Simulation summary

Calculations on Cs4HFCl2 [Cmmm] with SevenNet-0 (machine-learned potential) (remark: without LO-TO splitting) yield a highest-frequency Γ mode without LO–TO splitting of 684 1/cm.
With WC, we obtain for Os2FeSn [Fm-3m] a density of states within about 0.2 eV of the Fermi energy of 0.893 states/eV per atom, a mean carrier speed at the Fermi energy of 2.954 10⁵ m/s, a spin polarization near the Fermi level of 24.17 % and a maximum spin magnetic moment on a single atom of 2.880 μ_B.
Calculations on delta-TiN (uniaxial strain ε = -3% along [001]) with GGA-PBEsol yield a density of states within about 0.2 eV of the Fermi energy of 0.391 states/eV per atom, a mean carrier speed at the Fermi energy of 7.484 10⁵ m/s, an E(ε) − E(0) of 18.59 meV/atom and an axial stress under uniaxial loading (tensile positive) of -21.91 GPa.
With SevenNet-l3i5 (machine-learned potential), we obtain for Mn6SnGe [P4/mmm] (+0.5% uniaxial strain along [100]) (remark: not the ground state) a cell volume per atom of 14 Å3/atom.
With RPBE, we obtain for WMo2 [Fmmm] ((001) plane strained biaxially by -1.5%) a density of states within about 0.2 eV of the Fermi energy of 0.540 states/eV per atom and a mean carrier speed at the Fermi energy of 7.754 10⁵ m/s.
Calculations on a nanosheet of NbWS4 (isotropic in-plane strain of +1.5%) with r²SCAN yield a density of states within about 0.2 eV of the Fermi energy of 0.372 states/eV per atom, an E(ε) − E(0) of 7.049 meV/atom and a mean in-plane stress (σ_xx + σ_yy)/2 (negative in compression) of 2.399 N/m.
With r²SCAN, we obtain for tetragonal ZrAl3 ((001) plane strained biaxially by +1%) a cell volume per atom of 18 Å3/atom. Measurements on unstrained ZrAl3 (I4/mmm) find a volume of 17.34 Å³/atom (diffraction).
Calculations on Hf7ZrC8 [C2/m] (at 10 GPa) with DFT-LDA yield a cell volume per atom of 12 Å3/atom.
Calculations on SnGeO4 [Cmmm] (uniaxial strain ε = +3% along [100]) with PW91 yield a computed lowest direct bandgap of 0.812 eV.
Calculations on Ge3Sn [Fm-3m] with GGA-PBE yield a density of states within about 0.2 eV of the Fermi energy of 0.528 states/eV per atom and a mean carrier speed at the Fermi energy of 12.10 10⁵ m/s.
Calculations on Ni2Ge [P63/mmc] (at 6 GPa) with GGA-PBEsol yield a density of states within about 0.2 eV of the Fermi energy of 0.578 states/eV per atom.
With PET-OMat-S (machine-learned potential), we obtain for ScVC2 [R-3m] ((10-10) plane strained biaxially by +1.2%) a cell volume per atom of 11 Å3/atom.